First-principles data

Calculations on monoclinic KZn4B3O9 (P2/c) with HSEsol yield an E_form of -2.1 eV atom⁻¹.

With HSEsol, we obtain for monoclinic CsSbSe2 (P21/c) an E_form of -0.8 eV atom⁻¹.

Experiment gives BeH2 (phase not stated) a formation enthalpy of -4.6 kcal/mol (298.15 K). With r2SCAN0, we obtain for α-BeH2 an E_form of -0.1 eV atom⁻¹.

As measured, Al2CuO4 (Fd-3m) has a formation enthalpy of -1824 kJ/mol (powder, DSC of the reaction with CO). With optB86b-vdW, we obtain for Al2CuO4 spinel an E_form of -2.4 eV atom⁻¹.

Calculations on orthorhombic Bi2PbS4 (Pnma) with SCAN (remark: it relaxed far from the starting structure) yield an E_form of -0.4 eV atom⁻¹.

Measurements on Sn3Y5 (P63/mcm) find a formation enthalpy of -582.4 kJ/mol (calorimetry). With BEEF-vdW, we obtain for hexagonal Sn3Y5 (P63/mcm) an E_form of -0.7 eV atom⁻¹.

When PtS2 (P-3m1) is measured, the formation enthalpy is -26 kcal/mol (298 K). Calculations on 1T-PtS2 (P-3m1) with vdW-DF2 yield an E_form of -0.4 eV atom⁻¹.

Experimentally, TeCl4 (C2/c) has a formation enthalpy of -326.4 kJ/mol (298 K). Calculations on monoclinic TeCl4 (C2/c) with r2SCAN+rVV10 yield an E_form of -0.8 eV atom⁻¹.